According to DFT (r2SCAN), CaHgAs (space group P-62m, hexagonal) has an electronic DOS in a window of about ±0.4 eV centered on the Fermi energy of 0.338 states/eV per atom.
According to DFT (r2SCAN), Ge substituting for Si in stishovite (SiO2) (space group P42/mnm) (1 in 8) has a calculated largest Eg near the Fermi energy of 5.426 eV and a calculated gap between the highest occupied and lowest unoccupied levels of 5.426 eV. Measurements on undoped SiO2 (P42/mnm) find an optical gap of 8.75 eV (single crystal, 290 K, optical absorption threshold).
According to EAM (force field), a Fe2Ni3(001) slab (space group Immm, orthorhombic) (d_slab = 19.0 Å) has a surface energy of 1.96 J m-2.
At the DFT-PBE level, the (11-20) surface plane of lithium aluminum disulfide (LiAlS2) (space group P3m1, trigonal) (d_slab = 9.4 Å) shows a calculated bandgap of 2.29 eV.
According to DFT-PBEsol, a Pt2Ga3(0001) slab (space group P-3m1, trigonal) (d_slab = 5.3 Å) has a work function of 4.64 eV.
According to r²SCAN+D3(BJ), Cl substituting for S (site 3 of 3) in Hf3Zr2S3Se7 (space group P3m1) (1 in 9) (remark: doubtful: the moment doesn't fit the electron count, so bands are partly filled on this k-mesh) has a calculated gap between the highest occupied and lowest unoccupied levels of 0.000 eV.
At the WC level, a PdNiSi2(100) slab (space group P2_1, monoclinic) (d_slab = 13.6 Å) (remark: doubtful: it includes the strain energy of another functional's geometry) shows a surface energy of 1.30 J m-2.
According to MACE-MPA-0 (machine-learned potential), a neutral Al vacancy (next to 4 As) in Al4PAs2Sb (space group P3m1) (32-atom cell, from the pure elements) has a ΔEf of 3.44 eV.
At the PET-OMat-S (machine-learned potential) level, P_Te (next to 3 Sc) in Sc2Ge2Te5 (space group P-3m1, trigonal) (substituted fraction x = 1/20) (remark: doubtful: it includes the strain energy of another functional's geometry) shows a substitution energy E_sub of 0.98 eV.
At the DFT (LDA) level, AlGa3TeSeS2 (space group P1, triclinic) shows an effective mass of electrons of 0.34 m0.
At the DFT (r2SCAN) level, neutral V_O (next to 1 Ge and 2 Sn) in ordered Sn0.5Ge0.5O2 (space group Pnc2, orthorhombic) (periodic cell with 24 atoms) shows a mean radial shift ⟨Δr⟩ of the defect's first neighbours (negative if inward) of -0.071 Å and a maximum displacement of a host atom from its unrelaxed position of 0.377 Å.
At the DFT (LDA) level, a TaMo(010) slab (space group Cmmm, orthorhombic) (d_slab = 9.3 Å) (remark: doubtful: it includes the strain energy of another functional's geometry) shows a surface energy of 2.90 J m-2.
According to DFT (r2SCAN), YMn6Sn2Si2Ge2 (space group P6/mmm, hexagonal) has a total magnetic moment per atom of 1.02 μB/atom.
According to revPBE, a ZrTi2N2O(110) slab (space group I4mm, tetragonal) (d_slab = 4.4 Å) (remark: doubtful: it includes the strain energy of another functional's geometry) has a surface energy of 0.90 J m-2.
According to DFT (LDA), a sheet of PbTiCl3I3 (space group P3, trigonal) (layer number N = 1) has an ionization potential of 6.44 eV.
At the PBE+rVV10L level, a sheet of Bi2Sb2Se3Te3 (space group Pm, monoclinic) (layer number N = 1) (remark: doubtful) shows an EA of 4.38 eV.
At the DFT (r2SCAN) level, SnGe2CSi8 (space group C2, monoclinic) shows a formation energy per atom of 0.19 eV atom⁻¹.
At the DFT (LDA) level, a neutral Cu vacancy (next to 8 Al and 2 Cu) in RhCu3Al8 (space group C2) (36-atom cell) shows an electronic DOS in a window of about ±0.4 eV centered on the Fermi energy of 0.386 states/eV per atom.
At the DFT-PBEsol level, Ba2Ti2S5O (space group I4/mmm) shows a V/N of 20.0 Å^3/atom.
At the DFT-PBE level, MgPbZr2S6 (space group Pm, monoclinic) shows a calculated largest Eg near the Fermi energy of 1.400 eV and a calculated gap between the highest occupied and lowest unoccupied levels of 1.400 eV.
At the DFT (LDA) level, a sheet of GeBi2Te4 (space group R-3m, rhombohedral) (layer number N = 1) shows an EA of 4.30 eV.
At the DFT-PBE level, In2GaSb2As (space group Cm, monoclinic) shows a lattice parameter along the a axis of 14.86 Å, a cell parameter along the b axis of 4.478 Å and a cell length c of 6.366 Å.
At the HSE06@PBE level, Ga3AlAs4 (space group P3m1) shows a calculated largest Eg near the Fermi energy of 1.120 eV and a calculated gap between the highest occupied and lowest unoccupied levels of 1.120 eV. Experimentally, Ga0.75Al0.25As (alloy, F-43m) has a band gap of 1.81 eV (film, 300 K, direct, reflectivity).
According to PET-OMat-S (machine-learned potential), the (001) surface of NaTl (space group Fd-3m) (11.2 Å film) has a surface energy of 0.32 J m-2.
According to DFT-PBE, a ferroelectric orthorhombic hafnium oxide(100) slab (d_slab = 5.2 Å) (remark: doubtful: it includes the strain energy of another functional's geometry) has a surface energy of 1.14 J m-2.
At the r²SCAN+D3(BJ)-ATM level, the (11-20) surface plane of rubidium hexafluoroantimonate (RbSbF6) (space group R-3, rhombohedral) (d_slab = 3.9 Å) shows an EA of 3.32 eV.
At the PET-MAD-S 1.6 (machine-learned potential) level, ThCu2 (space group P6/mmm, hexagonal) shows a formation energy per atom of -0.17 eV atom⁻¹.
At the DFT-PBEsol level, an ordered Mg0.5Zn0.5O(110) slab (space group P4/mmm, tetragonal) (d_slab = 4.2 Å) shows a calculated bandgap of 1.27 eV. Measurements on Mg0.5Zn0.5O (alloy) find a band gap of 4.5 eV (film).
At the DFT-PBEsol level, Hf2Ti2VN5 (space group I4mm, tetragonal) shows an electronic DOS in a window of about ±0.4 eV centered on the Fermi energy of 0.487 states/eV per atom.
According to DFT-PBEsol, CdZn4Se3Te2 (space group R3m) has a lattice parameter along the a axis of 4.156 Å, a cell length c of 51.45 Å, a crystal density of 5.605 g/cm³, an average nearest-neighbour interatomic distance of 2.509 Å and a separation of the closest pair of atoms of 2.433 Å.
At the hybrid DFT (HSE06) level, neutral Mo_i in ordered W0.5Mo0.5S2 (space group P-6m2, hexagonal) (periodic cell with 24 atoms) shows a calculated gap between the highest occupied and lowest unoccupied levels of 0.000 eV.
According to DFT (LDA), a LaCo2Ge2(100) slab (space group I4/mmm, tetragonal) (d_slab = 6.0 Å) has a work function of 3.92 eV.